Calculated properties

Crystal  Symmetry  Case  Method  Remark  Result  experimental value
Sc4Y3N7  C2/m  -  r2SCAN meta-GGA  -  average Y-site bond length (6 nearest neighbors) 2.391 Å  -
trigonal GaYO3  P3m1  -  RPBE  doubtful: it relaxed to a cell whose proportions differ from the given one's by over 8%  frequency of the lowest Γ-point optical mode (negative values denote imaginary frequencies) 75.17 1/cm  -
hexagonal Co2PBr  P-6m2  -  DFT (PBEsol)  -  Fermi velocity averaged over the Fermi surface 2.101 10⁵ m/s  -
GeSSe  -  sheet  DFT (PBE)  doubtful  EA 5.9 eV  -
orthorhombic GeSn3C4  Pmm2  -  r2SCAN+rVV10  -  density of states within about 0.2 eV of the Fermi energy 0.259 states/eV per atom  -
Sn2Ge5Pb  R3m  -  DFT-LDA  -  formation energy 0.1 eV atom⁻¹  -
monoclinic NiPt2IrSi4  Pm  -  MACE-MPA-0 (machine-learned potential)  -  Hill-averaged shear modulus GH 82.20 GPa; aggregate Young's modulus Y (VRH) 215.5 GPa; Poisson's ratio from the Hill-averaged bulk and shear moduli 0.311; longitudinal sound velocity vl (polycrystalline) 5.239 km/s; polycrystalline shear wave velocity 2.744 km/s; elastic-constant Debye temperature TD 376.2 K  -
cubic AlW4S8  F-43m  -  BLYP  -  density of states within about 0.4 eV of the Fermi energy 0.521 states/eV per atom  -
In3GaAl2Sb6  P-4m2  -1% biaxial strain in the (001) plane  DFT (PBEsol)  without LO-TO splitting  highest-frequency Γ mode without LO–TO splitting 320 1/cm  -
hexagonal Nd3Eu2Ge3C  P6_3/mcm  -  PBE+U  -  formation energy -0.5 eV atom⁻¹  -
tetragonal GaNi2EuSi  I4mm  -  PET-OMat-S (machine-learned potential)  -  formation energy -0.6 eV atom⁻¹  -
ZrHfC2  Pmmn  on the lattice of ZrTiC2  optB88-vdW  -  density of states within about 0.2 eV of the Fermi energy 0.134 states/eV per atom  -
tetragonal SnGeO4  I-4m2  +2.4% [001] uniaxial strain  r2SCAN meta-GGA  -  frequency of the lowest Γ-point optical mode (negative values denote imaginary frequencies) 159.9 1/cm  -
rhombohedral HgPbSeTe  R3m  P = 2 GPa  r2SCAN meta-GGA  -  density of states within about 0.2 eV of the Fermi energy 0.238 states/eV per atom; Fermi velocity averaged over the Fermi surface 5.903 10⁵ m/s  -
orthorhombic NbZr2HfN4  Cmmm  +1.5% (001) biaxial strain  PET-OMAD-S (machine-learned potential)  -  V/N 12 Å^3/atom  -
tetragonal Pb2SrBaO6  P4mm  -  r2SCAN meta-GGA  -  formation energy -1.9 eV atom⁻¹  -
face-centered cubic rhodium  -  -  PET-OMAD-S (machine-learned potential)  -  Hill-averaged shear modulus GH 177.8 GPa; aggregate Young's modulus Y (VRH) 438.9 GPa; elastic modulus C11 472.7 GPa; elastic modulus C12 176.0 GPa; elastic modulus C44 200.7 GPa; Poisson's ratio from the Hill-averaged bulk and shear moduli 0.234  shear modulus 153 GPa, Young's modulus 379 GPa (fcc, 293 K), C11 413 GPa (single crystal), C12 194 GPa (single crystal), C44 184 GPa (fcc, 300 K), Poisson's ratio 0.26 (fcc, 293 K)
double perovskite BYNO  -  (111) in-plane biaxial strain of +2%, no out-of-plane cell relaxation  DFT-LDA  doubtful: the result may have an error that comes from the set-up or the analysis  hole effective mass (harmonic mean over directions) 1.476 mₑ  -
MgTe  Fm-3m  +2% uniaxial strain along [111]  PET-OMAD-S+D3(BJ) (machine-learned potential)  -  E_strain 2.045 meV per atom; σ_uniaxial (tensile > 0) 1.360 GPa  -
trigonal AlGaNP  P3m1  +1.6% (0001) biaxial strain  DFT (PBE)  -  relative change in the (0001) interplanar spacing -0.702 %  -
RhCo7  C2/m  -2% uniaxial strain along [001]  DFT (PBEsol)  -  net spin moment 1.5 Bohr magnetons per atom  -
rhombohedral CuPb2O2Br  R-3m  -  DFT (PBEsol)  -  frequency of the lowest Γ-point optical mode (negative values denote imaginary frequencies) 29.26 1/cm  -
alpha-NiS  P63/mmc  -  TPSS  -  computed band gap 0.0 eV  band gap 0.15 eV (hexagonal NiAs-type, low-temperature phase, single crystal, optical reflectivity)
cubic calcium fluoride  Fm-3m  -1.2% (001) biaxial strain  DFT (PBEsol)  -  V/N 13 Å^3/atom  unstrained CaF2 (Fm-3m): volume 13.59 Å³/atom (298 K, diffraction)
trigonal Co2AsBr  P3m1  P = 4 GPa  DFT-LDA  -  computed band gap 0.0 eV  -
monoclinic GaScN2  C2/m  -  DFT (PBEsol)  -  V/N 10 Å^3/atom  -
orthorhombic VWC2  Pmm2  -  SCAN  doubtful: it includes the strain energy of another functional's geometry  formation energy -0.1 eV atom⁻¹  -
Y6InAlN8  C2/m  +1.5% uniaxial strain along [100]  PET-OMAD-S (machine-learned potential)  -  V/N 13 Å^3/atom  -
cubic perovskite HgCsF3  -  +1.2% (001) biaxial strain  DFT (PBEsol)  -  E_strain 1.271 meV per atom; ⟨σ∥⟩ (tension positive) 1.179 GPa  -
fcc gold  -  -  WC  -  elastic modulus C44 34.79 GPa; Poisson's ratio from the Hill-averaged bulk and shear moduli 0.436; longitudinal sound velocity vl (polycrystalline) 3.278 km/s; polycrystalline shear wave velocity 1.107 km/s; elastic-constant Debye temperature TD 145.5 K  C44 42 GPa (cubic, single crystal, 296.5 K), Poisson's ratio 0.42, longitudinal speed of sound 3280 m/s (fcc, 293 K), transverse speed of sound 1200 m/s (293 K, hard drawn), Debye temperature 165 K (low-temperature value)
rhombohedral AuInP2  R3m  -  r2SCAN meta-GGA  doubtful: it includes the strain energy of another functional's geometry  formation energy 0.0 eV atom⁻¹  -
L10 NiFe  P4/mmm  (001) in-plane biaxial strain of +2%, no out-of-plane cell relaxation  PW91  -  net spin moment 1.6 Bohr magnetons per atom  unstrained Fe0.5Ni0.5 (alloy, Fm-3m): saturation moment per atom 1.69 μB (experimental value quoted from Swartzendruber et al.)